Formula & Symmetry & System & Method & Result & measured \\
\hline
zincochromite (ZnCr$_{2}$O$_{4}$) & - & - & RPBE & maximum Gamma-point phonon wavenumber with the LO-TO correction 627 cm⁻¹ & - \\
LiCaAlF$_{6}$ & P$\bar{3}$1c & - & LDA & bulk modulus B 82 GPa & - \\
CeMoO$_{4}$Cl & Pc & - & RPBE & E$_{f}$ -2.35 eV per atom & - \\
Hg7InS6Cl5 & P-1 & - & PBEsol & atomic volume 25.3 Å³/atom & volume = 25.02 Å³/atom (293 K, diffraction) \\
Ba2YInTe5 & Cmc21 & on the r2SCAN+rVV10 structure & an optimally tuned hybrid with spin-orbit coupling & calculated band-gap energy 1.63 eV & band gap = 1.36 eV (powder, diffuse reflectance) \\
olivine LiMnPO$_{4}$ & - & - & RPBE & E$_{f}$ -1.99 eV per atom & - \\
NaMnF$_{3}$ & Pnma & - & r2SCAN+rVV10 & length of lattice vector a 5.730 Å; b-axis length 7.905 Å; unit cell dimension c 5.459 Å & a = 5.747, b = 8.004, c = 5.548 Å (diffraction, on the paper's own axes) \\
CoF$_{2}$ & P4$_{2}$/mnm & - & HSEsol & G$_{iso}$ 35.0 GPa; effective isotropic Young modulus Y 95.9 GPa; isotropic Poisson's ratio 0.368; elastic stiffness constant C$_{11}$ 132 GPa; elastic stiffness constant C$_{12}$ 116 GPa; elastic stiffness constant C$_{13}$ 97.3 GPa & shear modulus = 39.22 GPa (rutile, 298 K, Hill average from single-crystal elastic constants, resonance), Poisson's ratio = 0.347 (rutile, 298 K, Hill average from single-crystal elastic constants, ultrasonic pulse) \\
orthorhombic NaScSe$_{2}$O$_{6}$ & Pnma & - & r2SCAN & cohesive energy per atom 4.57 eV per atom & - \\
HfAg & P4/nmm & - & optB86b-vdW & E$_{f}$ -0.14 eV per atom & - \\
inverse Heusler Fe$_{2}$CoGa & - & - & LDA & atomic volume 10.8 Å³/atom & Fe2CoGa (Fm-3m): volume = 11.99 Å³/atom (diffraction) \\
beta-MgMoO4 & C2/m & - & optB86b-vdW & atomic volume 13.6 Å³/atom & volume = 13.23 Å³/atom (293 K, diffraction) \\
wurtzite CdS & P63mc & - & PBE+D3 & calculated band-gap energy 1.20 eV & band gap = 2.42 eV (wurtzite, at Γ) \\
GaP & - & - & B3LYP & E$_{f}$ -0.55 eV per atom & formation enthalpy = -24.8 kcal/mol (sphalerite, 298 K, from cell with red phosphorus, emf) \\
CsCl-type CsBr & - & - & rev-vdW-DF2 & E$_{f}$ -1.86 eV per atom & formation enthalpy = -395 kJ/mol (298 K) \\
KEuPSe$_{4}$ & P2$_{1}$/m & - & vdW-DF3-opt2 & length of lattice vector a 6.770 Å; b-axis length 6.859 Å; unit cell dimension c 8.911 Å; β 107.96 ° & a = 6.847, b = 6.952, c = 9.044 Å (crystal structure refinement, on the paper's own axes) \\
LiOH & P4/nmm & - & r2SCAN+D4 & atomic volume 8.6 Å³/atom & volume = 9.08 Å³/atom (diffraction) \\
galena (PbS) & Fm$\bar{3}$m & - & B3LYP & G$_{iso}$ 30.9 GPa; effective isotropic Young modulus Y 77.3 GPa; isotropic Poisson's ratio 0.252; elastic stiffness constant C$_{11}$ 117 GPa; elastic stiffness constant C$_{12}$ 19.6 GPa; elastic stiffness constant C$_{13}$ 19.6 GPa & shear modulus = 27.9 GPa (isotropic average of measured elastic constants), Young's modulus = 83.3 GPa (galena, isotropic mean value for mineral), Poisson's ratio = 0.28 (galena, isotropic mean value for mineral), C11 = 126.1 GPa (rock salt, 300 K), C12 = 29.8 GPa (cubic) \\
Tl$_{4}$CdI$_{6}$ & P4/mnc & - & MS2 & length of lattice vector a 9.159 Å; unit cell dimension c 9.745 Å & a = 9.231, c = 9.595 Å (293 K, diffraction) \\
K2Ce(PO4)2 & I41/amd & - & PBE+D3 & length of lattice vector a 6.877 Å; unit cell dimension c 17.764 Å & a = 7.032, c = 16.68 Å (diffraction) \\
RbAuI$_{3}$ & C2/m & - & r2SCAN+D4 & calculated minimum direct band gap 0.79 eV & - \\
GaAs & - & - & r2SCANh & elastic stiffness constant C$_{33}$ 122 GPa; elastic stiffness constant C$_{44}$ 63.2 GPa; elastic stiffness constant C$_{66}$ 63.2 GPa & C44 = 59.6 GPa (zincblende) \\
delta′-LiAl$_{3}$ & Pm$\bar{3}$m & - & B3LYP & G$_{iso}$ 35.4 GPa; effective isotropic Young modulus Y 88.3 GPa; isotropic Poisson's ratio 0.246; elastic stiffness constant C$_{11}$ 139 GPa; elastic stiffness constant C$_{12}$ 17.6 GPa; elastic stiffness constant C$_{13}$ 17.6 GPa & - \\
alpha-CuGaO$_{2}$ & - & - & r2SCAN+rVV10 & E$_{f}$ -1.55 eV per atom & - \\